{"compound": "Pb2SiSe4", "space_group": "P2_1/c", "system": "+1.5% biaxial strain parallel to (001)", "method": "GFN1-xTB (tight binding)", "volume per atom [Å³/atom]": 26, "measured": "unstrained Pb2SiSe4 (P21/c): volume = 27.97 Å³/atom (diffraction)"}
{"compound": "HfTi3Si4 (hafnium titanium silicide)", "space_group": "Pmmm", "method": "DFT (PBEsol)", "density of states within about 0.2 eV of the Fermi energy [states/eV per atom]": 0.531}